{"formula": "FePd3", "sg": "C2/m", "case": "Ag substituting for Pd (site 3 of 3), 1 in 24", "xc": "PET-OMat-S (machine-learned potential)", "ΔE_sub [eV]": 0.40}
{"formula": "Rb₂Cu₂TiS₄", "sg": "P4₂/mcm, no. 132", "xc": "GW (G0W0 from r2SCAN)", "computed max. energy gap near EF [eV]": 2.861, "computed E_LUMO − E_HOMO [eV]": 2.861, "expt.": "band gap 2.19 eV (optical absorption)"}